monoclinic MnRhCl6 in C2 was studied in MS-PBEl, where its theoretical energy gap equals 0.39 eV.
A neutral vacant In site (Va_In) (site 2 of 7) in monoclinic ordered In0.875Ga0.125Se0.875S0.125 in Pm (32-atom supercell, referenced to the pure elements) was studied in r2SCAN+D3(BJ), where its formation enthalpy equals 2.90 eV.
The (110) surface of Zr3Fe2Cu in P4/mmm (6.6 Å film) was studied in r2SCAN meta-GGA, where its average nearest-neighbour interatomic distance equals 2.635 Å, its slab thickness between the outermost nuclei equals 4.631 Å and its smallest interatomic separation equals 2.504 Å.
Within DFT (PBEsol), the (1 1 0) tetragonal Pt4Au surface in I4/m (thickness t = 13.3 Å) is found to have a work function Φ of 5.37 eV.
the (1 0 1) tetragonal Y5Ag surface in P4/mmm (thickness t = 13.6 Å) was studied in r2SCAN meta-GGA, where its average nearest-neighbour interatomic distance equals 3.235 Å, its slab thickness between the outermost nuclei equals 12.40 Å and its smallest interatomic separation equals 3.013 Å.
A neutral Fe-on-Pt antisite defect (Fe_Pt) (next to 11 Fe and 1 Mn) in monoclinic MnFe8Pt2Pd in Pm (24 atoms/cell) was studied in HSE06 hybrid DFT (remark: not the ground state), where its DOS within ~0.4 eV of E_F equals 0.345 states/eV per atom, its spin polarization near the Fermi level equals -50.54 %, its total magnetization of the cell equals 61.6 μB and its maximum spin magnetic moment on a single atom equals 4.009 μB.
monoclinic La2Co2O5 in C2/c was studied in r2SCAN meta-GGA, where its E_f equals -2.52 eV atom⁻¹.
Within DFT (PBEsol), an As-on-C substitution (As_C) (next to 1 Si) in trigonal SnSi4C3Ge2 in P3m1 (1 of 9 replaced) is found to have a ΔE_sub of 1.11 eV.
monoclinic LaBi3In4O12 in Pm was studied in HSE06 hybrid DFT, where its density equals 8.531 g/cm^3, its average nearest-neighbour interatomic distance equals 2.182 Å, its cell parameter a equals 5.615 Å, its unit-cell parameter b equals 8.164 Å, its c-axis length equals 6.018 Å and its angle between the a and c axes of the conventional cell equals 90.78 °.
A (10-10)-oriented film of GdPdSb (approx. thickness 8 Å, Pt instead of the outermost Pd) was studied in DFT (PBEsol), where its net spin moment equals 2.38 μB per atom.
Measurements on Co2FeAl (Fm-3m) find a = 5.73 Å (polycrystal, X-ray diffraction). Within r2SCAN meta-GGA, full-Heusler Co2FeAl is found to have a cell parameter a of 5.657 Å.
Within N12, the (1 1 0) orthorhombic TaPt surface in Cmcm (thickness t = 5.4 Å) (remark: doubtful: it includes the strain energy of another functional's geometry) is found to have a surface energy γ of 2.30 J/m^2.
Within HSE06 hybrid DFT, monoclinic LiBeN in P21/c is found to have a theoretical energy gap of 3.92 eV.
A (101)-oriented film of LaSc5Zn4 (~10 Å thick, indexed on the ordered crystal's axes, outermost Sc replaced by Zr) was studied in HSE06 hybrid DFT, where its work function Φ equals 3.66 eV.
A N-on-O substitution (N_O) in tetragonal NaLiSeO4 in I-4 (doped with 6.25% nitrogen) was studied in DFT (PBEsol), where its total magnetization of the cell equals 1 μB and its maximum spin magnetic moment on a single atom equals 0.535 μB.
Within optB88-vdW, a neutral vacant Ti site (Va_Ti) (site 2 of 4) in tetragonal Ti9ZnIn2 in P4/mmm (24-atom supercell, referenced to the pure elements) (remark: doubtful: it includes the strain energy of another functional's geometry) is found to have a formation enthalpy of 1.68 eV.